compound  space group  system  theory  result  expt.
Ge2N2O  Cmc21  -1.5% uniaxial strain along [100]  HSE06 hybrid DFT  lattice constant a 9.211 Å; lattice constant b 5.810 Å; lattice constant c 5.136 Å; density 4.574 g/cm³; mean distance to the nearest neighbour 1.775 Å; shortest distance from O to its first shell of neighbours 1.747 Å  Ge2N2O (Cmc21): a = 9.312, b = 5.755, c = 5.105 Å (time-of-flight neutron diffraction, on the paper's own axes)
C₆H₄ClN₃  P1̄  at 1.5 GPa  r2SCAN+rVV10  volume 9.5 Å³/atom  C6H4ClN3 (P-1) at ambient pressure: volume = 10.63 Å³/atom (100 K, diffraction)
iron platinum (FePt)  Pmma  -  GGA-PBEsol  lattice constant a 4.281 Å; lattice constant b 2.688 Å; lattice constant c 4.621 Å; density 15.67 g/cm³; mean distance to the nearest neighbour 2.603 Å  FePt (tetraferroplatinum, tetragonal, P4/mmm): density = 15.16 g/cm³
Hg2Zn3STe4  R3m  -  DFT-LDA  calculated band gap 0.00 eV  -